Simulation summary

DFT (LDA) predicts that Al<sub>3</sub>Cu<sub>3</sub>Ru<sub>4</sub> (C2/m, no. 12) (remark: doubtful: it includes the strain energy of another functional's geometry) has a ΔH<sub>f</sub> of -0.13 eV atom⁻¹.
DFT-PBEsol predicts that Au<sub>4</sub>AgSr (Cmmm, no. 65) has a volume of 21.0 Å³/atom.
DFT-PBEsol predicts that K substituting for Cs in CsMnI3 (P63/mmc) (1 in 6) has a calculated largest energy gap near the Fermi level of 1.610 eV and a calculated gap between the highest occupied and lowest unoccupied levels of 1.610 eV.
DFT-PBEsol gives face-centered tetragonal In(0 0 1) surface (8.6 Å thin film) an average nearest-neighbor distance of 3.264 Å and a distance between the top and bottom atomic planes of the slab of 6.543 Å.
DFT (LDA) gives a 2D sheet of HfTe<sub>2</sub> (P-3m1, no. 164) (layer count 3) an electron work function of 5.05 eV.
SevenNet-0 (machine-learned potential) gives ordered Sn<sub>0.5</sub>Ge<sub>0.25</sub>Si<sub>0.25</sub>O<sub>2</sub> (C2, no. 5) a compression modulus of 10 GPa.
DFT-PBEsol predicts that a neutral Ge vacancy (next to 1 Ge and 3 Si) in Ge2Si3 (P-1) (30-atom cell) has an average outward movement of the atoms coordinating the defect site of -0.375 Å and a largest host-atom relaxation distance of 0.483 Å.
DFT-r2SCAN predicts that a neutral native tantalum interstitial (Ta<sub>i</sub>) in TaTiC (Imma, no. 74) (24-atom cell, μ<sub>i</sub> = μ<sub>i</sub>(pure element)) has an E<sub>f</sub> of 8.35 eV.
DFT-PBE gives Mo<sub>3</sub>W<sub>2</sub>CoTa<sub>3</sub> (R3, no. 146) a density of states within about 0.4 eV of the Fermi energy of 0.750 states/eV per atom, a spin polarization ratio near the Fermi energy of 7.72 %, a highest spin magnetic moment among all atomic sites of 1.277 μB and an enthalpy of mixing ΔH<sub>mix</sub> from the P3m1 end members TaWMo and TaCoMo of 23.43 meV atom⁻¹.
PW91 predicts that the (110) surface of NbP (I41md) (4.7 Å film) (remark: doubtful: it includes the strain energy of another functional's geometry) has a surface energy σ of 1.97 J m-2.
DFT-PBE predicts that TiSi(1 0 0) surface (Cmmm, no. 65) (3.6 Å thin film) has an electron work function of 3.73 eV.
PBE+D3(BJ) gives a 2D sheet of 4H-SnS<sub>2</sub> (P6<sub>3</sub>mc, no. 186) (layer count 2) a valence band maximum below the vacuum level of 6.73 eV. Experiment gives SnS2 (P-3m1) an ionisation energy of 6.44 eV (single crystal, 300 K, slight surface contamination, possible band bending, XPS).
DFT-PBEsol gives LiRuN (P63mc) (under +1.6% of biaxial strain in the (0001) plane (on the ordered crystal's own axes)) a calculated largest energy gap near the Fermi level of 0.331 eV and a calculated gap between the highest occupied and lowest unoccupied levels of 0.331 eV.
DFT-PBEsol predicts that a (001) film of Cr (about 10 Å thick, with Fe for the outermost Cr) (remark: doubtful) has a calculated E<sub>gap</sub> of 0.00 eV.
DFT-PBE predicts that ordered In<sub>0.5</sub>Ga<sub>0.5</sub>P<sub>0.5</sub>Sb<sub>0.5</sub>(11-20) surface (R3m, no. 160) (4.3 Å thin film) has a surface energy σ of 0.22 J m-2.
PBE+D3(BJ) gives a neutral gallium-on-selenium antisite defect (Ga<sub>Se</sub>) in a sheet of ordered GaTe<sub>0.5</sub>Se<sub>0.5</sub> (36 atoms per supercell) (remark: doubtful) an electron work function of 4.83 eV.
PET-OMat-S (machine-learned potential) predicts that Cu2HgI4 (P-42m) has a volume of 34.6 Å³/atom. As measured, it has a volume of 32.40 Å³/atom (diffraction).
DFT-PBE predicts that a neutral interstitial hydrogen atom (H<sub>i</sub>) in ordered Hf<sub>0.75</sub>Zr<sub>0.25</sub>S<sub>2</sub> (P-3m1, no. 164) (36 atoms per supercell) (remark: doubtful) has a calculated largest energy gap near the Fermi level of 0.831 eV.
DFT-PBE predicts that PVO<sub>4</sub>(1 0 0) surface (I-4, no. 82) (10.5 Å thin film) has a net spin moment of 0.33 μ_B/atom.
DFT-PBEsol predicts that ordered Ga<sub>0.2</sub>Al<sub>0.8</sub>As<sub>0.2</sub>P<sub>0.8</sub> (I-4, no. 82) has a ΔH<sub>f</sub> of -0.51 eV atom⁻¹.
PET-MAD-S 1.6 (machine-learned potential) predicts that MoW<sub>2</sub>Si<sub>6</sub>(1 0 0) surface (C2/m, no. 12) (7.9 Å thin film) has a surface energy σ of 2.15 J m-2.
PBE0@PBE predicts that NbNaO<sub>3</sub> (R3c, no. 161) has a calculated largest energy gap near the Fermi level of 5.326 eV and a calculated gap between the highest occupied and lowest unoccupied levels of 5.326 eV. Measurements on NbNaO3 (perovskite, Pbcm) find a band gap of 3.3 eV.
DFT-PBE gives V<sub>3</sub>TiO<sub>8</sub> (Cm, no. 8) a density of states within about 0.4 eV of the Fermi energy of 0.402 states/eV per atom, a spin polarization ratio near the Fermi energy of 91.73 %, a highest spin magnetic moment among all atomic sites of 0.837 μB and an enthalpy of mixing ΔH<sub>mix</sub> from the C2/m end members VO<sub>2</sub> and TiO<sub>2</sub> of 20.04 meV atom⁻¹.
AM05 gives a neutral titanium monovacancy (V<sub>Ti</sub>) (site 1 of 2) in ordered TiSi<sub>0.75</sub>Ge<sub>0.25</sub> (P2/m, no. 10) (32-atom cell, μ<sub>i</sub> = μ<sub>i</sub>(pure element)) (remark: doubtful: it includes the strain energy of another functional's geometry) an E<sub>f</sub> of 2.00 eV.